monoclinic W2ZrS5Se in Cm, #8, (001) biaxial strain, ε = +1.5%; r2SCAN+rVV10 (remark: without LO-TO splitting); highest optical phonon frequency at Γ: 423 1/cm
orthorhombic BiInRb2 in Cmcm, #63; MACE-MPA-0 (machine-learned potential) (remark: without LO-TO splitting); highest optical phonon frequency at Γ: 73 1/cm
tetragonal SnZn2O4 in I4_1/amd, #141, under 9 GPa; DFT (r2SCAN) (remark: without LO-TO splitting); highest optical phonon frequency at Γ: 714 1/cm; vs observed: SnZn2O4 (inverse spinel, Fd-3m) at ambient pressure: highest zone-centre phonon = 667 cm⁻¹ (ceramic, 300 K, Raman spectroscopy)
cubic AlNiCrTi in F-43m, #216, -2.4% uniaxial strain parallel to [001]; MACE-MPA-0 (machine-learned potential) (remark: without LO-TO splitting); highest optical phonon frequency at Γ: 318 1/cm